First-principles data

Formula	Space group	System	Functional	Remark	Cell volume per atom [A^3/atom]	expt.
ZnCa2O3	P-6m2	-	rigid-ion Morse (force field)	-	15.2	-
GaIn2As3	Imm2	-	r²SCAN	-	26.5	-
Nb4Mn3O13	Cm	-	PBE+U	-	15.3	-
L12 scandium trialuminide	-	-	GGA-PBE	-	17.3	-
ordered W0.5Mo0.5S0.25Se1.75	Cm	under biaxial strain of -0.75% in the (100) plane	PBE+D3(BJ)	-	19.3	-
Mn4MgO8	R-3m	-	SevenNet-l3i5 (machine-learned potential)	-	11.8	-
WMo3S7Se	P3m1	-1% biaxial strain in the (0001) plane	GFN1-xTB (tight binding)	doubtful: it relaxed to a cell whose proportions differ from the given one's by over 8%	17.5	-
Ni4Lu3YSb4	P-43m	P = 9 GPa	GGA-PBEsol	-	18.5	-
sphalerite zinc monoselenide	-	-	Stillinger-Weber (force field)	-	22.8	volume = 22.76 Å³/atom (diffraction)
Ba2SrTi3O9	Amm2	-	GGA-PBE	-	13.2	-
ordered Sc0.6Al0.4N	Immm	under biaxial strain of -1% in the (001) plane	PET-OMat-S (machine-learned potential)	-	10.3	-
V3C2F	P-4m2	under biaxial strain of -1.2% in the (001) plane	PET-OMat-S (machine-learned potential)	-	10.8	-
NbLiSe3	C2	-	GGA-PBEsol	-	20.9	-
GeSi3	P3m1	-	GFN1-xTB (tight binding)	-	22.5	-
ordered Ge0.5Si0.5O2	Fmmm	P = 3 GPa	GGA-PBE	-	19.6	-
orthorhombic iron diselenide	-	-	GGA-PBEsol	doubtful	16.5	volume = 16.58 Å³/atom (diffraction)
Ni2Co3Fe5	Cmmm	-	GGA-PBEsol	-	10.8	-
KLiTe	P4/nmm	-2% biaxial strain in the (001) plane	SevenNet-l3i5 (machine-learned potential)	-	29.9	unstrained KLiTe (P4/nmm): volume = 30.12 Å³/atom (diffraction)
magnesium silicon arsenide	R-3m	under biaxial strain of +1% in the (0001) plane	GGA-PBE	-	19.5	-
ordered Sn0.5Ge0.5O	P4/nmm	under biaxial strain of +1.5% in the (001) plane	DFT-LDA	-	15.3	-
ordered Al0.75Ga0.25H3	R-3m	-	PBEsol+D3	-	11.5	-
CSi3O8	C2	-	GGA-PBE	-	12.2	-
AlGa2N3	R3	under biaxial strain of +2.4% in the (0001) plane	GGA-PBE	-	11.8	-
C15 Mo2Zr	-	-	GGA-PBE	-	18.3	volume = 17.92 Å³/atom (diffraction)
GaTaB4	Pmmm	-	MACE-MPA-0 (machine-learned potential)	doubtful: it relaxed to a cell whose proportions differ from the given one's by over 8%	9.4	-
Cs3LuCl3Br3	R3m	at 1 GPa	PET-OMat-S (machine-learned potential)	-	40.9	-
Al3Co6TaTi2	Pmm2	under biaxial strain of +1% in the (001) plane	GGA-PBEsol	-	12.5	-
CsH2PO3Te	Cm	-	MACE-MPA-0 (machine-learned potential)	-	20.6	-
Ir6LiP4	P-6m2	-	r²SCAN	-	14.0	-
cubic barium metastannate	-	-	MS2	-	14.2	volume = 13.87 Å³/atom (diffraction)
ordered Ba2Hg0.5Cd0.5Sn	R-3m	-	SevenNet-0 (machine-learned potential)	-	38.4	-
YCuTi2O6	Pmn21	-	SevenNet-0 (machine-learned potential)	-	11.6	-